Computed values

[HSE] rhombohedral Al2CTe (space group R3m, no. 160): calculated smallest direct gap = 1.078 eV
[r²SCAN] cubic diamond (C), (111) slab, hydrogen-terminated film, 10.3 Å thick: calculated smallest direct gap = 3.200 eV [measured: bulk C (diamond, Fd-3m): smallest direct gap = 7.02 eV (single crystal, 295 K, type IIb, optical)]
[DFT-LDA] In2AlP2As (space group Cm): calculated smallest direct gap = 0.701 eV
[r²SCAN+rVV10] rhombohedral ZnHgTe2 (space group R3m, no. 160), (11-20) slab, 9.0 Å thick: calculated smallest direct gap = 1.437 eV
[DFT-LDA] WMoSSe3 (space group Pmn21), sheet, 4 layers: calculated smallest direct gap = 0.707 eV
[HSE06@PBE] orthorhombic ZrSnS4 (space group Imma, no. 74), (110) slab, 5.1 Å thick: calculated smallest direct gap = 2.322 eV
[PBE0@PBE] rhombohedral PbCdS2 (space group R-3m, no. 166), (10-10) slab, 5.8 Å thick: calculated smallest direct gap = 2.590 eV
[HSE06@PBE] trigonal InGaAl2N4 (space group P3m1, no. 156): calculated smallest direct gap = 2.268 eV
[DFT-LDA] trigonal BaSrZnAs2 (space group P3m1, no. 156), (11-20) slab, 6.6 Å thick: calculated smallest direct gap = 0.972 eV
[HSEsol] tetragonal AlPS4 (space group I-4, no. 82), (100) slab, 5.5 Å thick: calculated smallest direct gap = 4.059 eV
[GGA-PBEsol] rhombohedral Pb2SSe (space group R-3m, no. 166), (11-20) slab, 8.5 Å thick: calculated smallest direct gap = 1.202 eV [measured: bulk PbS0.5Se0.5 (alloy, Fm-3m): band gap = 0.33 eV (300 K)]
[GGA-PBEsol] monoclinic KSbSe2 (space group P2/c, no. 13), (001) slab, 12.5 Å thick: calculated smallest direct gap = 0.969 eV
[r²SCAN] monoclinic SnGeSb2Te5 (space group Cm, no. 8), (010) slab, 12.4 Å thick: calculated smallest direct gap = 0.658 eV
[HSE06@PBE] rhombohedral BiSbSeTe2 (space group R3m, no. 160) (remark: doubtful: the gap is so narrow that the bands may be crossed or inverted): calculated smallest direct gap = 0.031 eV
[HSE06@PBE] orthorhombic Cs2PdPt2Se4 (space group Fmmm, no. 69): calculated smallest direct gap = 1.697 eV
[GGA-PBE] In5P3As2 (space group R3m), (11-20) surface, 8.6 Å film: calculated smallest direct gap = 1.018 eV [measured: In5P3As2 (alloy, F-43m): band gap = 0.93 eV (film, 4 K, photoluminescence)]